First-principles data

formula & space group & theory & remark & volume per atom [Å³ per atom] & expt. \\
\hline
Ta$_{5}$Ru$_{7}$ & P$\bar{3}$m1 & PET-OMat-S (machine-learned potential) & - & 16.0 & - \\
Pt$_{10}$PbGeP$_{2}$ & I4/mmm & PET-OMat-S (machine-learned potential) & - & 16.3 & - \\
D4 AgSbTe$_{2}$ & - & PET-OMAD-S (machine-learned potential) & - & 27.0 & AgSbTe2 (P4/mmm): volume = 27.91 Å³/atom (293 K, diffraction) \\
MgHfIr$_{2}$ & P4/mmm & PET-MAD-S 1.6 (machine-learned potential) & - & 16.2 & - \\
ordered Ta$_{0.8}$Nb$_{0.2}$Ir & P4/mmm & DFT (r2SCAN) & - & 15.8 & - \\
BaCu$_{4}$As$_{2}$ & R$\bar{3}$m & DFT (r2SCAN) & - & 17.9 & volume = 18.09 Å³/atom (diffraction) \\
SrO & P4$_{2}$/mnm & AM05 & - & 22.5 & SrO (Fm-3m): volume = 17.19 Å³/atom (298 K, diffraction) \\
BaAg$_{2}$VSeS$_{3}$ & P1 & SevenNet-l3i5 (machine-learned potential) & doubtful: the cells may differ in a second way, such as a distortion that only some of them made, so their differences needn't come from the stated change & 25.5 & - \\